Computed values

ZrPtS4 (P3m1) was studied in r²SCANh, where its calculated widest gap near the Fermi level equals 1.106 eV and its calculated gap between filled and empty levels equals 1.106 eV.
a Cu5 Ni1(010) slab (Cmmm) (10.6 Å film) was studied in DFT-PBEsol, where its density of states within about 0.2 eV of the Fermi level equals 0.416 states/eV per atom.
a silicon(111) slab (12.6 Å film, hydrogen-capped) was studied in DFT-PBEsol, where its ionization energy equals 4.74 eV.
Within DFT-PBE, the (100) surface of KMgSb (P4/nmm) (19.4 Å film) is found to have a mean distance to the nearest neighbour of 3.124 Å, a distance between the film's outermost nuclei of 17.06 Å and a shortest distance between two atoms of 2.780 Å.
Al1 Ga2 In1 O6 (R3) was studied in PBE+D3(BJ), where its calculated widest gap near the Fermi level equals 2.707 eV and its calculated gap between filled and empty levels equals 2.707 eV.
The neutral ruthenium self-interstitial in Ni2 Ru1 Si6 (Immm) (36-atom cell, from the pure elements) was studied in DFT-r2SCAN (remark: doubtful: it includes the strain energy of another functional's geometry), where its defect formation energy equals -0.33 eV.
Within MACE-MPA-0+D3(BJ) (machine-learned potential), Ba2 Hf3 O12 Sn2 Zr1 (Cm) is found to have an energy of formation of -3.15 eV/atom.
Within DFT-r2SCAN, lead replacing indium in indium phosphide (1 in 27) is found to have a calculated gap between filled and empty levels of 0.000 eV.
Within PET-OMAD-S (machine-learned potential), alpha-quartz GeO2 (P3121) is found to have a volume of 13.6 Å³/atom. Experiment gives it a volume of 13.53 Å³/atom (diffraction).
Within DFT-r2SCAN, Nb1 P1 S1 (Immm) is found to have a lattice constant a of 3.497 Å, a lattice constant b of 4.710 Å and a lattice constant c of 11.91 Å. Measurements on it find a = 3.438, b = 4.725, c = 11.88 Å (diffraction, on the paper's own axes).
an As2 Ga5 P3(100) slab (I-4m2) (4.0 Å film) was studied in PBE+D4, where its electron affinity equals 3.59 eV.
Within DFT-PBEsol, Cs1 O4 Rb3 (C2) is found to have a density of 4.151 g/cm³, a mean distance to the nearest neighbour of 2.154 Å, a lattice constant a of 7.372 Å, a lattice constant b of 7.132 Å, a lattice constant c of 7.377 Å and a β of the conventional cell of 110.7 °.
Within PET-OMat-S (machine-learned potential), Co1 Fe1 (Imma) is found to have a volume of 11.4 Å³/atom. In experiments on Co1 Fe1 (Pm-3m), the volume is 11.66 Å³/atom (diffraction).
A (110)-oriented film of cobalt aluminide (about 8 Å thick, with Ru for the outermost Al) was studied in DFT-PBEsol, where its mean distance to the nearest neighbour equals 2.445 Å, its height between the outermost atoms equals 6.074 Å and its distance from a replaced site to the nearest atom of the rest of the film equals 2.451 Å.
B8 Lu1 Y1 (Pmc21) was studied in DFT-PBEsol, where its density equals 5.950 g/cm³, its mean distance to the nearest neighbour equals 1.875 Å, its lattice constant a equals 3.964 Å, its lattice constant b equals 7.024 Å, its lattice constant c equals 7.024 Å and its mean distance from Y to its 18 nearest neighbours equals 2.788 Å.
Within DFT-HSE06, a Cd2 Mg1 Te5 Zn2(11-20) slab (R3m) (6.7 Å film) is found to have an electron affinity of 3.31 eV.